Computed values

In experiments on BaSnO3 (Pm-3m), the volume is 13.87 Å³/atom (diffraction).
Q: What does RPBE give for cubic BaSnO3 [Pm-3m]?
A: The volume is 15.0 Å³ per atom.

Task: estimate the DFT (PBE) result for orthorhombic Ba3Ti2SnO9 [Cmmm] (at a pressure of 2.5 GPa).
Answer: volume 13.4 Å³ per atom

Task: estimate the PET-OMat-S (machine-learned potential) result for tetragonal ThPb2 [P4/nmm].
Answer: volume 31.5 Å³ per atom

Experiment gives GaAs (F-43m) a volume of 22.59 Å³/atom (diffraction).
Q: What does DFT-LDA give for zinc-blende GaAs [F-43m]?
A: The volume is 22.1 Å³ per atom.

Q: What does DFT-LDA give for elpasolite Rb2NaScF6?
A: The volume is 14.7 Å³ per atom.

In experiments on unstrained VF2 (P42/mnm), the volume is 12.44 Å³/atom (diffraction).
Q: What does PBE+U give for tetragonal VF2 [P42/mnm] ((001)-plane biaxial strain: +0.5%)?
A: The volume is 13.4 Å³ per atom.

Task: estimate the PBE+D3(BJ) result for orthorhombic ordered Sb2Se1.5S1.5 [Pmn21] ((010)-plane biaxial strain: -2.4%).
Answer: volume 24.5 Å³ per atom

Task: estimate the SevenNet-l3i5 (machine-learned potential) result for cubic Pb2FeTeO6 [Fm-3m].
Answer: volume 13.5 Å³ per atom

Task: estimate the Stillinger-Weber (force field) result for tetragonal ordered HgS0.8Te0.2 [I-4m2].
Answer: volume 26.6 Å³ per atom

Task: estimate the PET-MAD-S 1.6 (machine-learned potential) result for trigonal ordered Sn0.25Si0.25Ge0.5 [P3m1] ((0001)-plane biaxial strain: +1%).
Answer: volume 25.5 Å³ per atom

Task: estimate the r2SCAN+D3(BJ) result for Al8Te4Se3S [P3m1] (-2.4% biaxial strain in the (0001) plane).
Answer: volume 26.5 Å³ per atom

As measured, Ni (Fm-3m) has a volume of 10.94 Å³/atom (293 K, diffraction).
Q: What does DFT (PBEsol) give for hcp Ni [P63/mmc]?
A: The volume is 10.4 Å³ per atom.

Experiment gives InSb (F-43m) a volume of 34.12 Å³/atom (diffraction).
Task: estimate the DFT (r2SCAN) result for InSb [Cmcm].
Answer: volume 28.8 Å³ per atom

Q: What does PET-OMat-S (machine-learned potential) give for rhombohedral ordered Sn3P0.5As1.5 [R-3m]?
A: The volume is 30.8 Å³ per atom.

Q: What does DFT-LDA give for Ca2HfSnO6 [C2/m]?
A: The volume is 12.3 Å³ per atom.

Task: estimate the GFN1-xTB (tight binding) result for cubic Ti4CN3 [Pm-3m] (at a pressure of 7.5 GPa).
Answer: volume 9.1 Å³ per atom